| Formula | Space group | Case | Functional | Remark | Result | experiment |
|---|---|---|---|---|---|---|
| Gd2Mo4O15 | P-1 | (1-10) surface | r2SCAN+U | - | adsorption energy of H on an anion -0.73 eV | - |
| Ca2LaFe2GaO8 | Pm | (001) surface | the study of adsorption in HSE06+D4 (starting from r2SCAN's structures) | - | adsorption energy of OH by HSE06+D4 0.14 eV | - |
| In$_{2}$CuSe$_{3}$Br | No. 8 | - | r2SCAN meta-GGA | - | net magnetic moment 0.00 μB/atom | - |
| NiTiGe | No. 62 | (013)-oriented surface, without spin polarization | r2SCAN meta-GGA | - | work function 4.45 eV | - |
| GaMn$_{3}$C | No. 221 | - | r2SCAN meta-GGA | - | energy of the cheapest swap of two unlike atoms 1.81 eV | - |
| monoclinic Dy2O3 | C2/m | interstitial Cl | r2SCAN, against HSE06's band edges | 4f levels left out | defect's acceptor level, above the valence-band top 2.22 eV; defect's deepest level, from the nearer band edge 2.22 eV | - |
| SnBr$_{2}$F$_{2}$ | No. 15 | - | r2SCAN+rVV10 | - | formation energy -1.59 eV/atom | - |
| GaZnAgS$_{3}$ | No. 8 | - | HSE06+D3 | - | theoretical least direct gap 2.08 eV; theoretical band gap with spin-orbit coupling 2.02 eV; density 4.62 g/cm³; energy above competing phases 22 meV/atom | - |
| Pd$_{2}$YSr | No. 123 | - | r2SCAN meta-GGA | - | volume 23.5 Å³/atom | - |
| AgMg$_{4}$Sr | No. 51 | (001)-oriented surface | r2SCAN meta-GGA | - | surface energy 0.63 J/m2 | - |
| PbBiO2Cl | Cmcm | (010) surface | r2SCAN meta-GGA | - | semilocal ionisation energy 6.72 eV; semilocal electron affinity 4.16 eV | - |
| Mn3Co2 | P4132 | - | r2SCAN meta-GGA | - | density 7.25 g/cm³; energy above competing phases 178 meV/atom; cohesive energy 3.86 eV/atom; states at Fermi level 0.56 per eV per atom | - |
| double perovskite MoFeCa$_{2}$O$_{6}$ | - | - | r2SCAN+U | - | largest atomic moment 3.95 μB; magnetisation 0.40 T; lead of parallel spins over the best other order -79.6 meV per magnetic atom | ordered moment = 4 μB (for Fe, neutron diffraction), net moment = 0.36 μB/atom (give or take 0.1, with Fe on 4% of the Mo sites, at 5 K, by SQUID magnetometry, on a polycrystal) |
| PmZn2Al2 | I4/mmm | - | r2SCAN meta-GGA | - | formation energy -0.50 eV/atom | - |
| zinc-blende BeO | - | - | r2SCAN's harmonic phonons, and in part a learned potential's expansion of a structure that it relaxed and DFT didn't | - | zero-point shift of the gap, with r2SCAN's phonons -730 meV; shift of the gap at 300 K from the static crystal's, with r2SCAN's phonons -761 meV; change of the gap with temperature near 300 K, with r2SCAN's phonons -0.291 meV/K | - |
| Sc$_{2}$Sr$_{2}$O$_{5}$ | No. 12 | neutral vacancy on the O sublattice (VO), oxygen-rich environment | r2SCAN meta-GGA | - | formation energy 6.59 eV | - |